Calculated properties

1. YHS (No. 187), temperature: 300, mass of: S, mass: 88.9: Boltzmann equation in r²SCAN, with S's mass set to 88.9 Tr(κ_ph)/3 at T = 300 K from the phonon Boltzmann equation at the r2SCAN level, with one atomic species assigned a different mass 28.24 W/(m·K), r2SCAN Boltzmann-transport lattice thermal conductivity κ_l along the best-conducting direction at 300 K after mass substitution on one element 28.81 W/(m·K), lattice thermal conductivity along the least conductive direction at 300 K (BTE, r2SCAN, one element's atomic mass modified) 27.96 W/(m·K), ratio of maximum to minimum directional lattice thermal conductivity at 300 K from the Boltzmann transport equation with r2SCAN and an altered atomic mass for one element 1.03, mean phonon thermal conductivity of the isotopically pure crystal at 300 K from the Boltzmann transport equation in r2SCAN, with the mass of one element altered 31.39 W/(m·K), r²SCAN BTE mode-averaged phonon linewidth normalized by frequency at 300 K with mass substitution on one element 0.20 %
2. β-magnesium molybdate (No. 12): G0W0 with spin-orbit coupling calculated band gap 6.75 eV [lab value: band gap 4.97 eV (single crystal, optical absorption edge)]
3. chalcopyrite BeSnAs2 (No. 122): full matrix elements in PBEsol, on HSE06's bands full-matrix-element electron mobility 340 cm² V⁻¹ s⁻¹
4. Zn3MnFe8O16 (No. 160), temperature: 300: Boltzmann equation in r²SCAN+U (remark: without scattering by spins) directionally averaged κ_L at 300 K (BTE, r2SCAN+U) 17.92 W/(m·K)
5. Er2NiS (No. 166): DFT-r2SCAN formation energy from the elements -1.25 eV atom⁻¹
6. NiSnF6 (No. 148): r²SCAN+U, quasi-harmonic to first order directionally averaged coefficient of linear thermal expansion α_L at 300 K from r2SCAN+U 23.4 ppm/°C, thermodynamic Grüneisen parameter at 300 K from r2SCAN with a Hubbard U correction 0.62, αK_T at 300 K from r²SCAN+U 1.61 MPa/K, thermal expansion coefficient along the a axis at 300 K (r2SCAN+U) 34.8 ppm/°C, b-axis thermal expansion coefficient at 300 K (r2SCAN+U) 34.8 ppm/°C, α_c (300 K, r²SCAN+U) 0.5 ppm/°C
7. zircon-type yttrium orthovanadate: DFT-HSE06 calculated band gap 4.59 eV [lab value: band gap 3.8 eV (zircon, single crystal, optical absorption and reflectance)]
8. Sc2UO6 (No. 162): DFT-r2SCAN net spin moment 0.00 μB/atom
9. V-phase Ti4Ni4Si7: r²SCAN, for the best-conducting or the mean polarisation (remark: above a zero of ε1 at 1.12 eV that is too damped to count) lowest plasmon energy (best-conducting or mean polarization) 20.58 eV
10. α-iron trifluoride: Boltzmann equation in r²SCAN+rVV10 (remark: without scattering by spins) ratio of maximum to minimum directional lattice thermal conductivity at 300 K from the Boltzmann transport equation with the r2SCAN functional 1.56, κ_lat along the lowest-conductivity axis (T = 300 K, BTE, r²SCAN) 6.48 W/(m·K), κ_l,avg (300 K, phonon BTE, r2SCAN) 7.70 W/(m·K), direction-averaged lattice thermal conductivity κ_L for 20 nm grains at 300 K from dispersion-corrected r2SCAN 4.26 W/(m·K)
11. GdSn (No. 63): DFT-r2SCAN crystallographic density D_x 8.11 g/cm³, energy relative to competing phases -20 meV atom⁻¹, E_coh 4.46 eV atom⁻¹, DOS(E_F) 0.28 per eV per atom
12. alpha-KNO3 (Pnma), (101) surface: r²SCAN+rVV10 valence band maximum below the vacuum level 6.13 eV
13. calcite-type indium orthoborate: G0W0@r²SCAN G0W0 onset of fast impact ionisation for electrons 13.5 eV, calculated E_g (G0W0, as used in the ionization rates) 5.66 eV, hole energy at the onset of rapid impact ionization from G₀W₀ 12.3 eV, G_0W_0 lifetime τ_e at E − E_CBM = 15 eV 4.79 fs [lab value: band gap 5.4 eV (powder)]
14. Pd2CuBe (P4/mmm): DFT-r2SCAN shear modulus 63 GPa, modulus of elasticity in tension 169 GPa
15. Mg2ZnO3 (No. 71): DFT-r2SCAN incompressibility 175 GPa
16. ordered Ga0.75Al0.25N (No. 6): Slack's formula on r²SCAN's elastic constants lattice thermal conductivity estimated with the Slack equation at 300 K 30.7 W/(m·K)
17. RaCaF4(0 1 0) (No. 36): r²SCAN+rVV10 γ_surf 0.51 J m⁻²
18. Mg3Pd4Bi (No. 166): r²SCAN+rVV10, with independent particles Im(ñ) of the film at 193 nm 1.44, n (film, λ = 193 nm) 1.28, absorber thickness for OD = 3 at λ = 193 nm 77 nm
19. Li2In5 (No. 127): DFT-r2SCAN formation energy from the elements -0.21 eV atom⁻¹
20. LaRh5Si2 (No. 71): r²SCAN, with independent particles Im(ñ) of the film at 248 nm 2.05, n (film, λ = 248 nm) 1.66
21. Ta2V3Mn (No. 166): r²SCAN+rVV10 cell volume per atom 14.3 Å3/atom
22. Ca2Ga3Ge(0 1 2) (No. 25): DFT-r2SCAN γ_surf 0.84 J m⁻²
23. Pd8CuGe2 (Immm): DFT-r2SCAN incompressibility 169 GPa
24. Co3Pd8 (No. 12): DFT-r2SCAN formation energy from the elements 0.00 eV atom⁻¹